Calculated properties

Within non-SCC DFTB+LJ (tight binding), C6H6 [Pbca] (+0.75% equibiaxial strain in (010)) is found to have a calculated bandgap of 5.45 eV. Experiment gives unstrained C6H6 (Pbca) an optical gap of 4.7 eV (lowest singlet exciton).
C4H2N10O7 [Pc] was studied in DFT (LDA), where its calculated bandgap equals 2.10 eV.
Cl [Cmce] was studied in DFT (LDA), where its direction-averaged hole mass mh (harmonic mean) equals 2.226 m₀.
paratellurite (TeO2) was studied in DFT-HSE06, where its calculated bandgap equals 4.15 eV. In the lab, it shows an optical gap of 3.5 eV.
CsLaCdTe3 [Cmcm] (-0.75% [100] uniaxial strain) was studied in DFT-r2SCAN, where its volume equals 40.8 Å³ per atom. As measured, unstrained CsLaCdTe3 (Cmcm) has a volume of 39.28 Å³/atom (293 K, diffraction).
Within DFT-HSE06, ZnAl2S2TeSe [P1] is found to have a volume of 24.2 Å³ per atom.
LiNO3 [R-3c] (+0.5% [1-100] uniaxial strain) was studied in DFT-PBEsol, where its static dielectric constant κ equals 7.1.
LuTi3N4 [P63/mmc] was studied in DFT-HSE06, where its formation energy from the elements equals -1.76 eV/atom.
Ti3Al [Pm-3n] (lattice parameters set to V3Al values) was studied in DFT-r2SCAN, where its avg. NN distance rNN equals 2.462 Å and its mean distance d_avg of the 14 nearest atoms from the Ti site equals 2.779 Å.
YCu2Al3 [P6/mmm] was studied in DFT-PBEsol, where its bulk elastic modulus equals 108 GPa.
Within DFT (LDA), Nb3VSe10 [Pm] (+1% equibiaxial strain in (001)) is found to have a calculated bandgap of 0.00 eV.
MnAuPd [I4mm] was studied in rSCAN (remark: not the ground state), where its net magnetization equals 1.42 Bohr magnetons per atom.
Within DFT-PBEsol, Al6TeO12 [R-3] is found to have a direction-averaged hole mass mh (harmonic mean) of 1.101 m₀.
Within r²SCAN+D3(BJ), C9H3Br2NO2S [C2/c] is found to have a volume of 13.6 Å³ per atom.
Within DFT-PBEsol, CuNi3S4 [P-43m] (remark: without LO-TO splitting) is found to have a highest-frequency Γ mode without LO–TO splitting of 324 cm^-1.
MnNiCl6 [P-31m] was studied in vdW-DF-cx, where its formation energy from the elements equals -1.11 eV/atom.
KBiSeTe [R3m] was studied in PET-MAD-S 1.6 (machine-learned potential), where its volume equals 33.9 Å³ per atom.
Ba2GaVO6 [Fm-3m] was studied in PET-MAD-S 1.6 (machine-learned potential) (remark: without LO-TO splitting), where its highest-frequency Γ mode without LO–TO splitting equals 715 cm^-1.
CaLaPd2As2 [P-3m1] was studied in PET-OMat-S (machine-learned potential), where its bulk elastic modulus equals 75 GPa.
TaAlW2Mo2 [I4/mmm] was studied in PET-OMat-S (machine-learned potential), where its G_VRH equals 72.54 GPa, its Hill-averaged Young's modulus equals 196.4 GPa, its elastic modulus C11 equals 337.7 GPa, its elastic modulus C12 equals 140.2 GPa, its elastic modulus C13 equals 188.1 GPa and its elastic modulus C33 equals 304.9 GPa.
WIrNi2Ge2 [P4mm] was studied in PET-OMat-S (machine-learned potential), where its bulk elastic modulus equals 207 GPa.
LaPtGe2 [Cmcm] (+3.6% uniaxial strain along [010]) was studied in DFT-r2SCAN, where its DOS within ~0.2 eV of EF equals 0.346 states/eV per atom, its strain energy equals 9.024 meV atom⁻¹ and its uniaxial stress (+ tensile, − compressive) equals 3.728 GPa.
Pb2SSe [I41/amd] was studied in DFT-HSE06, where its calculated min. direct gap equals 0.837 eV. Measurements on PbS0.5Se0.5 (alloy, Fm-3m) find a band gap of 0.33 eV (300 K).
InAl2N2P [P3m1] was studied in PET-OMAD-S (machine-learned potential), where its lowest Γ-point phonon frequency excluding acoustic modes (imaginary reported as negative) equals 98.22 cm^-1.
CaCdPH [P63mc] (+2% biaxial strain in the (0001) plane, other dimensions held) was studied in DFT (LDA), where its calculated min. direct gap equals 0.970 eV.
Within DFT-PBEsol, RhNi6Cu5 [Immm] is found to have a volume of 11.0 Å³ per atom.
Within rSCAN, NiAs-type NiS (-2.25% equibiaxial strain in (0001)) is found to have a DOS within ~0.2 eV of EF of 0.615 states/eV per atom.
YScNb3C4 [Cm] (+2.4% biaxial strain parallel to (001), zero out-of-plane strain) was studied in DFT-r2SCAN, where its DOS within ~0.2 eV of EF equals 0.346 states/eV per atom, its strain energy equals 22.57 meV atom⁻¹ and its mean in-plane normal stress in the tension-positive convention equals 10.43 GPa.
paramontroseite VO2 (-1% [001] uniaxial strain) was studied in DFT-r2SCAN, where its calculated bandgap equals 0.00 eV. Experiment gives unstrained VO2 (phase not stated) a band gap of 0.67 eV (semiconducting state, below transition).
Fe5Pt4Mn [Pmmm] was studied in DFT-PBEsol (remark: doubtful), where its net magnetization equals 1.68 Bohr magnetons per atom.
Within mTASK, Pb2Zn2SeTe3 [P3m1] is found to have a calculated min. direct gap of 2.361 eV.
Within DFT (LDA), Hg2SnS2Te [I4/mmm] is found to have a calculated bandgap of 0.00 eV.